Simulation summary

Crystal & Symmetry & Case & experimental value & Theory & Remark & Result \\
\hline
orthorhombic ScSbS$_3$ & Pnma, No. 62 & - & - & HSE06 with spin-orbit coupling & - & calculated band gap 2.07 eV \\
rhombohedral Ti$_2$VP$_3$O$_{12}$ & R3c, No. 161 & temperature: 300 & - & Boltzmann equation in the hybrid HSE06 & - & mean width of the phonons, as a share of their frequency, at 300 K by the Boltzmann equation in HSE06 1.60 %; share of the lattice thermal conductivity that is tunnelling between modes at 300 K by the Boltzmann equation in HSE06 11.42 % \\
cubic TiOSe & P2$_1$3, No. 198 & temperature: 300 & - & hybrid DFT (HSE06) & - & lattice thermal conductivity in its best direction at 300 K by the Boltzmann equation in HSE06 8.40 W/(m K); mean lattice thermal conductivity with one isotope of each element at 300 K by the Boltzmann equation in HSE06 8.53 W/(m K); share of the heat-carrying phonons' scattering that is by four-phonon collisions at 300 K by the Boltzmann equation in HSE06 2.6 %; free path beyond which half of the heat is carried at 300 K by the Boltzmann equation in HSE06 46.8 nm; lattice thermal conductivity along a at 300 K by the Boltzmann equation in HSE06 8.40 W/(m K); lattice thermal conductivity along b at 300 K by the Boltzmann equation in HSE06 8.40 W/(m K) \\
Ag2Mg2F7 & Fd-3m & (331) surface & - & DFT (r2SCAN) & perhaps lowered by a distortion & surface energy 0.59 J/m² \\
tetragonal hafnium germanate & I4$_1$/amd, No. 141 & - & - & DD-r2SCANH with spin-orbit coupling & - & excess of the least direct gap over the band gap by DD-r2SCANH 0.00 eV \\
orthorhombic SnMg$_2$SiN$_4$ & Pmn2$_1$, No. 31 & - & - & DFT (r2SCAN) & - & shear modulus 85 GPa; Young's modulus 217 GPa \\
orthorhombic Tl$_2$Ho$_5$Sb$_2$ & Cmce, No. 64 & wavelength: 633, thickness: 10 & - & DFT (PBEsol) & - & least plasma energy over polarisations 1.59 eV; ratio of the second-greatest to the greatest of the three principal plasma energies 0.94; reflectance at 633 nm 41 %; plasmonic quality −ε1/ε2 at 633 nm 0.00; lightness L* 71; redness a* 0.00 \\
Ca2Ni2Zn & Immm & - & - & DFT (r2SCAN) & - & phonon-limited resistivity at 300 K along the best direction in r2SCAN, with any correction for spin-orbit coupling 12.39 μΩ cm \\
spinel zinc manganite & - & - & formation enthalpy = -1337 kJ/mol (hetaerolite, 298.15 K) & DFT (r2SCAN) & - & energy of formation -1.99 eV per atom \\
orthorhombic Ga$_2$BaSe$_4$ & Cccm, No. 66 & - & - & hybrid DFT (HSE06) & - & energy of formation -1.26 eV per atom \\
monoclinic Sr$_3$Si$_4$ & C2/c, No. 15 & - & - & DFT (r2SCAN) & - & energy of formation -0.48 eV per atom \\
orthorhombic Ga$_5$P$_3$Se$_3$ & Pmm2, No. 25 & - & - & DD-RSH-CAM with spin-orbit coupling & - & calculated band gap 1.81 eV \\
cubic AlIn$_3$As$_4$ & P$\bar{4}$3m, No. 215 & (100) facet & - & r2SCAN+rVV10 & - & surface energy 0.92 J/m² \\
tetragonal In$_3$Ti & I4/mmm, No. 139 & - & - & anisotropic Eliashberg theory in r2SCAN & - & superconducting temperature by anisotropic Eliashberg theory in r2SCAN, with any correction for spin-orbit coupling 0.0 K \\
tetragonal AlKTe$_2$ & I4/mcm, No. 140 & (301) facet & - & r2SCAN+rVV10 & - & surface energy 0.39 J/m² \\
rhombohedral Tl$_3$AsS$_3$ & R3m, No. 160 & - & volume = 26.41 Å³/atom (diffraction) & r2SCAN+rVV10 & - & volume 26.4 Å³ per atom \\
La2SnO5 & Pnma & - & - & r2SCANh, of the electrons alone, at long wavelengths & - & birefringence 0.027; refractive index 1.985 \\
La2Pd4Si3P & P4mm & - & - & DFT (r2SCAN) & - & density 7.50 g/cm³; energy above competing phases 39 meV/atom; cohesive energy 5.17 eV/atom; states at Fermi level 0.43 per eV per atom \\
tetragonal OsNb$_2$B$_2$ & P4/mnc, No. 128 & - & - & Meep, on r2SCAN & - & wire-grid extinction ratio at 365 nm 42.7 dB; wire-grid transmittance at 365 nm 62 % \\
monoclinic PtSeO$_4$ & C2/c, No. 15 & - & - & DFT (r2SCAN) & - & density 5.79 g/cm³; energy above competing phases 229 meV/atom; cohesive energy 3.73 eV/atom \\
rhombohedral CdMgTeSe & R3m, No. 160 & - & - & hybrid DFT (HSE06) & - & calculated band gap 1.83 eV \\
rutile GeO2 & P42/mnm & - & shear modulus = 150 GPa (tetragonal, isotropic average), Young's modulus = 378 GPa (tetragonal) & r2SCAN+U & - & shear modulus 149 GPa; Young's modulus 373 GPa \\
hexagonal Hg$_4$Na$_6$Cs & P$\bar{6}$m2, No. 187 & - & - & DFT (r2SCAN) & - & contrast of the reflectance between polarisations at 350 nm 25 points \\
tetragonal AlLaCaO$_4$ & I4mm, No. 107 & - & - & DFT (r2SCAN) & - & density 5.30 g/cm³; energy above competing phases 29 meV/atom; cohesive energy 6.47 eV/atom \\
orthorhombic Al$_2$Te$_2$Se & Imm2, No. 44 & - & - & hybrid DFT (HSE06) & - & calculated band gap 2.70 eV \\
MnGa2 & P-1 & - & - & r2SCAN+rVV10 & - & energy of formation -0.12 eV per atom \\
LaBiAl2O6 & Imm2 & - & - & DFT (r2SCAN) & - & energy of formation -2.93 eV per atom \\
Cu(IO3)2 & P21 & - & - & Boltzmann equation in r2SCAN+U & - & share of the lattice thermal conductivity that is tunnelling between modes at 300 K by the Boltzmann equation in r2SCAN+U 20.49 %; mean width of the phonons, as a share of their frequency, at 300 K by the Boltzmann equation in r2SCAN+U 3.54 % \\
orthorhombic Zn$_2$PN$_3$ & Cmc2$_1$, No. 36 & - & - & HSEsol & - & net moment 0.00 μB per atom \\
tetragonal VLi$_2$F$_6$ & P4$_2$/mnm, No. 136 & temperature: 300, mass of: Li, mass: 100.0 & - & Boltzmann equation in r2SCAN+U, with Li's mass set to 100 & - & mean width of the phonons, as a share of their frequency, at 300 K by the Boltzmann equation in r2SCAN+U, with one element's mass changed 6.67 %; share of the lattice thermal conductivity that is tunnelling between modes at 300 K by the Boltzmann equation in r2SCAN+U, with one element's mass changed 21.01 %; share of the heat-carrying phonons' scattering that is by four-phonon collisions at 300 K by the Boltzmann equation in r2SCAN+U, with one element's mass changed 19.2 %; free path beyond which half of the heat is carried at 300 K by the Boltzmann equation in r2SCAN+U, with one element's mass changed 7.0 nm \\
cubic In$_2$RuLi & Fm$\bar{3}$m, No. 225 & - & - & DFT (PBEsol) & - & net moment 0.00 μB per atom \\
cubic ZnAuNb$_3$ & P2$_1$3, No. 198 & (110) facet & - & DFT (r2SCAN) & - & surface energy 2.04 J/m² \\